DFT results

defect zinc-blende Si3P4 | DFT (LDA) (remark: doubtful: the gap is so narrow that the bands may be inverted) | hole mass (harmonic mean over directions): 0.292 m_e
WTi5Sb2 [P-4m2] | PET-OMat-S (machine-learned potential) | shear modulus (Hill average): 51.17 GPa | Young's modulus (Hill average): 135.7 GPa | elastic constant C11: 219.7 GPa | elastic constant C12: 91.44 GPa | elastic constant C13: 71.58 GPa | elastic constant C33: 264.0 GPa
BiInSr2O6 [C2/m] | AM05 | calculated band gap: 0.95 eV
AuMgSb [F-43m] | DFT-r2SCAN | volume: 22.6 Å³ per atom
TaGaO4 [Cmmm] | revTPSS | energy of formation: -2.38 eV per atom
MgAuIn [F-43m] | DFT-PBEsol | resistivity at 300 K: 5.8 μΩ cm
ordered CGe0.5Si3.5 [Imm2] | PET-OMAD-S (machine-learned potential) | volume: 16.0 Å³ per atom
Sr2SiGeO6 [P21] | rigid-ion Morse (force field) | shear modulus (Hill average): 17.41 GPa | Young's modulus (Hill average): 43.60 GPa | Poisson's ratio (Hill average): 0.252 | longitudinal speed of sound in a polycrystal: 3.635 km/s | transverse speed of sound in a polycrystal: 2.092 km/s | elastic Debye temperature: 277.3 K
Ga3Fe [P42/mnm] | DFT-PBEsol | volume: 15.4 Å³ per atom [expt.: volume 16.12 Å³/atom (diffraction)]
Pd7V [I4/mmm] | optB88-vdW | calculated band gap: 0.00 eV
K3Rb3TeS2Se3 [R3], uniaxial strain ∥ [1-100]: -0.75% | PET-OMat-S (machine-learned potential) (remark: without LO-TO splitting) | top optical phonon: 348 cm⁻¹
Sb3GaAlN5 [R3m] | PET-OMat-S (machine-learned potential) | volume: 15.4 Å³ per atom
Pt6Nb2TaMg3 [Cmmm] | MS-PBEl | energy of formation: -0.81 eV per atom
MgSnP2 [I-42d] | PET-OMAD-S (machine-learned potential) | volume: 24.8 Å³ per atom
ordered Sr0.2Ca0.8O [C2/m] | DFT-PBEsol | static permittivity: 17.5
Sc2CuAl3 [Cm] | DFT-HSE06 | volume: 17.8 Å³ per atom